DFT results

Measurements on CaZn2N2 (P-3m1) find a band gap of 1.8 eV (trigonal P-3m1, powder, 300 K, diffuse reflectance). With an optimally tuned hybrid with spin-orbit coupling, we obtain for trigonal calcium zinc nitride (CaZn$_2$N$_2$) in No. 164 (on the r2SCAN structure) a theoretical minimum direct band gap of 1.82 eV.
Calculations on CsLu7Se11 in Cmce with vdW-DF3-opt2 yield a theoretical minimum direct band gap of 1.43 eV.
Calculations on orthorhombic strontium tin selenide (SrSn$_2$Se$_4$) in No. 43 (on the r2SCAN+rVV10 structure) with CAM-B3LYP (remark: it relaxed far from the starting structure) yield a theoretical minimum direct band gap of 4.41 eV.
With r2SCAN+D4, we obtain for monoclinic NaCrSi$_2$O$_6$ in No. 15 a theoretical minimum direct band gap of 3.00 eV.
In experiments on Bi4Si3O12 (I-43d), the optical gap is 4.35 eV (single crystal, transmission cut-off wavelength). Calculations on eulytine (bismuth orthosilicate) with HSE06, corrected for spin-orbit coupling yield a theoretical minimum direct band gap of 4.87 eV.
Calculations on monoclinic Bi$_3$O$_4$Cl in No. 15 (on the r2SCAN structure) with HSE06 yield a theoretical minimum direct band gap of 3.63 eV.
Calculations on cubic cobalt(II,III) oxide in No. 227 with PBE+D3 (remark: D3 may have made this false) yield a theoretical minimum direct band gap of 0.34 eV.
Calculations on K3Ta2AsSe11 in Cc with r2SCAN0 yield a theoretical minimum direct band gap of 2.98 eV.
Measurements on Fe2B2O5 (P-1) find a band gap of 3.6 eV (absorption edge from diffuse reflectance). Calculations on triclinic iron pyroborate in No. 2 (on the r2SCAN+U structure) with r2SCAN0 yield a theoretical minimum direct band gap of 4.99 eV.
Calculations on marcasite-type ruthenium diphosphide with vdW-DF2 yield a theoretical minimum direct band gap of 0.84 eV.
In the lab, CaSiN2 (Pbca) shows an optical gap of 4.16 eV (orthorhombic, powder, diffuse reflection spectrum). Calculations on CaSiN2 in Pbca (on the r2SCAN structure) with LC-ωPBE yield a theoretical minimum direct band gap of 10.09 eV.
Calculations on cubic holmium nickel antimonide (HoNiSb) in No. 216 (on the r2SCAN structure) with r2SCAN0 (remark: 4f levels left out) yield a theoretical minimum direct band gap of 2.18 eV.
Calculations on monoclinic molybdenum pentafluoride in No. 12 with r2SCAN-L yield a theoretical minimum direct band gap of 0.66 eV.
Calculations on orthorhombic aluminum tungstate with BEEF-vdW yield a theoretical minimum direct band gap of 4.55 eV.
Experiment gives Li2ZnSnSe4 (Pc) a band gap of 2.0 eV (monoclinic). Calculations on wurtz-kesterite Li$_2$ZnSnSe$_4$ (on the r2SCAN structure) with PBE0 yield a theoretical minimum direct band gap of 3.23 eV.
Calculations on triclinic potassium dimolybdate in No. 2 with PBEsol yield a theoretical minimum direct band gap of 3.40 eV.